Al5N2As3 (No. 160) was studied in HSE03, where its DOS near EF (about ±0.2 eV) equals 0.049 states/eV per atom.
WAl2Cu (No. 123) was studied in LAK, where its DOS near EF (about ±0.2 eV) equals 0.477 states/eV per atom.
Within r2SCAN+SOC, ordered CdSnS0.5SeTe0.5 (No. 25) is found to have a DOS near EF (about ±0.2 eV) of 0.183 states/eV per atom.
Cu5InTe (No. 123) was studied in vdW-DF-C09, where its DOS near EF (about ±0.2 eV) equals 0.291 states/eV per atom.
Within HISS, LaYPt2 (Amm2) (+1.6% biaxial strain in the (001) plane) is found to have a DOS near EF (about ±0.2 eV) of 0.520 states/eV per atom, a mean Fermi velocity ⟨vF⟩ of 5.620 10⁵ m/s, an E(ε) − E(0) of 4.889 meV per atom and a mean in-plane stress (negative in compression) of 1.982 GPa.
Within DFT-PBEsol, Cu7Te (Fm-3m) is found to have a DOS near EF (about ±0.2 eV) of 0.394 states/eV per atom, an isotropic shear modulus μ (Hill approximation) of 31.26 GPa, a Young's modulus (Voigt–Reuss–Hill average) of 87.15 GPa, an elastic constant C11 of 154.7 GPa, an elastic constant C12 of 127.9 GPa and an elastic constant C44 of 54.47 GPa.
MgBeAsH (No. 156) (using the MgBePH cell parameters) was studied in DFT-HSE06, where its DOS near EF (about ±0.2 eV) equals 0.028 states/eV per atom.
Within r2SCAN+SOC, Hf2In2N (No. 166) (using the Ti2In2N cell parameters) is found to have a DOS near EF (about ±0.2 eV) of 0.342 states/eV per atom.
HgSbP (No. 8) (uniaxial strain ∥ [010]: +1.6%) was studied in r2SCAN-L, where its DOS near EF (about ±0.2 eV) equals 0.103 states/eV per atom.
Pd2B (No. 12) was studied in DFT-PBEsol, where its DOS near EF (about ±0.2 eV) equals 0.356 states/eV per atom.
Within DFT (LDA), TiB (Pnma) is found to have a DOS near EF (about ±0.2 eV) of 0.523 states/eV per atom.
Within optB88-vdW, Fe5Al4Si (No. 123) is found to have a DOS near EF (about ±0.2 eV) of 1.041 states/eV per atom, an electron spin polarization in an energy window around EF of -55.75 % and a largest local magnetic moment (spin contribution) of 0.724 Bohr magnetons.
Pt2B (No. 194) was studied in HISS, where its DOS near EF (about ±0.2 eV) equals 0.466 states/eV per atom.
NiTa (P4/nmm) was studied in LAK, where its DOS near EF (about ±0.2 eV) equals 0.481 states/eV per atom and its mean Fermi velocity ⟨vF⟩ equals 4.376 10⁵ m/s.
Within DFT-r2SCAN, InSn (No. 221) is found to have a DOS near EF (about ±0.2 eV) of 0.523 states/eV per atom, a mean Fermi velocity ⟨vF⟩ of 13.35 10⁵ m/s, a Drude plasma energy ħω_p averaged over directions of 10.54 eV and a product of resistivity and electron mean free path, averaged over directions of 6.799 10⁻¹⁶ Ω m².
InAl4N2As3 (R3m) (on the lattice of InGa4N2As3) was studied in DFT-r2SCAN, where its DOS near EF (about ±0.2 eV) equals 0.059 states/eV per atom.
Within optPBE-vdW, AuSn (No. 11) is found to have a DOS near EF (about ±0.2 eV) of 0.460 states/eV per atom and a mean Fermi velocity ⟨vF⟩ of 9.642 10⁵ m/s.
Within WC, Mo2RuCu (No. 225) is found to have a DOS near EF (about ±0.2 eV) of 1.358 states/eV per atom and a mean Fermi velocity ⟨vF⟩ of 3.075 10⁵ m/s.
ZrTiZnGa (No. 119) was studied in DFT-r2SCAN, where its DOS near EF (about ±0.2 eV) equals 0.755 states/eV per atom, its mean Fermi velocity ⟨vF⟩ equals 3.277 10⁵ m/s, its Drude plasma energy ħω_p averaged over directions equals 3.490 eV, its free-carrier plasma energy in the ab plane equals 3.925 eV, its bare c-axis plasma frequency ωp,c equals 2.392 eV and its product of resistivity and electron mean free path, averaged over directions equals 14.22 10⁻¹⁶ Ω m².
alpha-Ti (+1.5% isotropic strain within the (10-10) plane) was studied in MS1, where its DOS near EF (about ±0.2 eV) equals 0.993 states/eV per atom, its mean Fermi velocity ⟨vF⟩ equals 2.996 10⁵ m/s, its Drude plasma energy ħω_p averaged over directions equals 3.816 eV, its product of resistivity and electron mean free path, averaged over directions equals 12.01 10⁻¹⁶ Ω m², its E(ε) − E(0) equals 3.759 meV per atom and its mean in-plane stress (negative in compression) equals 2.857 GPa. Measurements on unstrained Ti (P63/mmc) find a plasma energy of 2.52 eV (Drude fit by eye to infrared optical constants).
YRuGa5 (No. 123) was studied in DFT-HSE06, where its DOS near EF (about ±0.2 eV) equals 0.260 states/eV per atom, its isotropic shear modulus μ (Hill approximation) equals 56.13 GPa, its Young's modulus (Voigt–Reuss–Hill average) equals 140.9 GPa, its elastic constant C11 equals 181.7 GPa, its elastic constant C12 equals 30.68 GPa and its elastic constant C13 equals 67.32 GPa.
Si5C (No. 156) (+1.6% (0001) biaxial strain, out-of-plane dimension fixed) was studied in optPBE-vdW, where its DOS near EF (about ±0.2 eV) equals 0.052 states/eV per atom, its E(ε) − E(0) equals 6.066 meV per atom and its mean in-plane stress (negative in compression) equals 3.449 GPa.
Within AM05+SOC, Zr3Ni2Ga (No. 123) is found to have a DOS near EF (about ±0.2 eV) of 0.873 states/eV per atom.
SrEuCu2As2 (No. 164) was studied in DFT-r2SCAN, where its DOS near EF (about ±0.2 eV) equals 0.548 states/eV per atom, its electron spin polarization in an energy window around EF equals 97.12 %, its isotropic shear modulus μ (Hill approximation) equals 46.61 GPa, its Young's modulus (Voigt–Reuss–Hill average) equals 113.4 GPa, its elastic constant C11 equals 153.8 GPa and its elastic constant C12 equals 36.98 GPa.
Within WC, CdSc2ZrO (No. 123) is found to have a DOS near EF (about ±0.2 eV) of 0.540 states/eV per atom.
Hf2ZrAlC4 (Pmmm) was studied in r2SCAN+SOC, where its DOS near EF (about ±0.2 eV) equals 0.377 states/eV per atom.
Y2RhNi (No. 123) was studied in DFT-HSE06 (remark: doubtful), where its DOS near EF (about ±0.2 eV) equals 0.394 states/eV per atom.
V2NiSi2 (No. 71) was studied in HISS, where its DOS near EF (about ±0.2 eV) equals 0.174 states/eV per atom.
Within r2SCAN+SOC, orthorhombic RuB2 (+1% (100) biaxial strain, out-of-plane dimension fixed) is found to have a DOS near EF (about ±0.2 eV) of 0.188 states/eV per atom, an E(ε) − E(0) of 4.237 meV per atom and a mean in-plane stress (negative in compression) of 7.494 GPa.
Within DFT-PBEsol, WRh4 (No. 139) is found to have a DOS near EF (about ±0.2 eV) of 1.096 states/eV per atom, an isotropic shear modulus μ (Hill approximation) of 155.1 GPa, a Young's modulus (Voigt–Reuss–Hill average) of 395.4 GPa, an elastic constant C11 of 537.6 GPa, an elastic constant C12 of 129.9 GPa and an elastic constant C13 of 205.8 GPa.
In4SSe5 (C2/m) was studied in r2SCAN+D3(BJ), where its DOS near EF (about ±0.2 eV) equals 0.067 states/eV per atom.
Pd2Cu3In3 (No. 189) was studied in SCAN, where its DOS near EF (about ±0.2 eV) equals 0.201 states/eV per atom.